Task: estimate the PBE+D3(BJ) result for LaZrBr2 (R3m) (+1% biaxial strain in the (0001) plane).
Answer: volume 29.2 A^3/atom

Task: estimate the DFT (PBEsol) result for Cd$_{3}$SiO$_{5}$ (P4/nmm) (ε$_{biax}$ = +0.5% in the (001) plane).
Answer: volume 13.0 A^3/atom

Task: estimate the DFT-LDA result for Ba$_{2}$PCl (R$\bar{3}$m) (remark: doubtful).
Answer: average high-frequency dielectric constant 6.515 and directionally averaged long-wavelength refractive index 2.553

Q: What does DFT (PBEsol) give for PbFe$_{2}$SnO$_{6}$ (P4/mmm) (pressure: 1.5 GPa)?
A: The a-axis lattice constant is 3.792 Å, the cell length c is 7.574 Å, the volumetric mass density is 8.137 g cm⁻³, the average nearest-neighbor distance is 2.043 Å and the mean distance d$_{avg}$ of the 6 nearest atoms from the Fe site is 1.896 Å.

Q: What does PET-OMat-S (machine-learned potential) give for Pt$_{2}$AgZn (P4/mmm)?
A: The Voigt–Reuss–Hill shear modulus is 47.22 GPa, the Young's modulus (Voigt–Reuss–Hill average) is 128.9 GPa, the second-order elastic constant C$_{11}$ is 249.2 GPa, the second-order elastic constant C$_{12}$ is 90.82 GPa, the second-order elastic constant C$_{13}$ is 143.6 GPa and the second-order elastic constant C$_{33}$ is 184.7 GPa.

Q: What does r2SCAN+rVV10 give for YScGaN$_{3}$ (Imm2)?
A: The volume is 11.9 A^3/atom.

Task: estimate the DFT (PBEsol) result for Mg$_{4}$SSe$_{2}$Te (Pmm2).
Answer: volumetric mass density 3.212 g cm⁻³, average nearest-neighbor distance 2.562 Å, a-axis lattice constant 4.254 Å, unit-cell parameter b 4.256 Å, cell length c 11.85 Å and mean distance d$_{avg}$ of the 4 nearest atoms from the Mg site 2.595 Å

Task: estimate the DFT (PBE) result for MoNbN (P3m1).
Answer: DOS near E$_{F}$ (about ±0.2 eV) 0.623 states/eV per atom and mean magnitude of the group velocity on the Fermi surface 5.446 10⁵ m/s

Task: estimate the r2SCAN meta-GGA result for Co$_{3}$Cu$_{4}$Al (P3m1).
Answer: magnetic moment 0.68 Bohr magnetons per atom

Experimentally, HfSiO4 (tetragonal, I41/amd) has a density of 7 g/cm³ (298 K).
Task: estimate the r2SCAN meta-GGA result for HfSiO$_{4}$ (P$\bar{3}$m1).
Answer: volumetric mass density 3.382 g cm⁻³, average nearest-neighbor distance 1.735 Å, a-axis lattice constant 5.504 Å, cell length c 10.13 Å and mean distance d$_{avg}$ of the 4 nearest atoms from the Hf site 1.902 Å

Q: What does PBEsol+U give for LiCuS (F$\bar{4}$3m) (pressure: 4 GPa)?
A: The volume is 13.3 A^3/atom.

Measurements on KLaTiO4 (P4/nmm) at ambient pressure find a volume of 14.20 Å³/atom (298 K, diffraction).
Q: What does PET-OMat-S (machine-learned potential) give for KLaTiO$_{4}$ (P4/nmm) (pressure: 5 GPa)?
A: The volume is 13.9 A^3/atom.

Q: What does DFT (PBE) give for CoCu$_{3}$ (Cmmm)?
A: The magnetic moment is 0.33 Bohr magnetons per atom.

Task: estimate the DFT (PBE) result for a sheet of GeS (-1.5% uniaxial strain along a shortest lattice vector).
Answer: strain energy 0.404 meV per atom and uniaxial stress as force per unit width (positive for tension) -0.269 N/m

Q: What does DFT (PBEsol) give for a free-standing 2D crystal of ordered Ge$_{0.25}$Sn$_{0.75}$O?
A: The average nearest-neighbor distance is 2.135 Å, the thickness d from the bottommost to the topmost atom is 2.400 Å, the a-axis lattice constant is 5.278 Å and the mean distance d$_{avg}$ of the 4 nearest atoms from the Ge site is 2.080 Å.

Q: What does PET-OMat-S (machine-learned potential) give for Hf3Ti3Al6C10 (P-3m1)?
A: The enthalpy of formation is -0.56 eV atom⁻¹.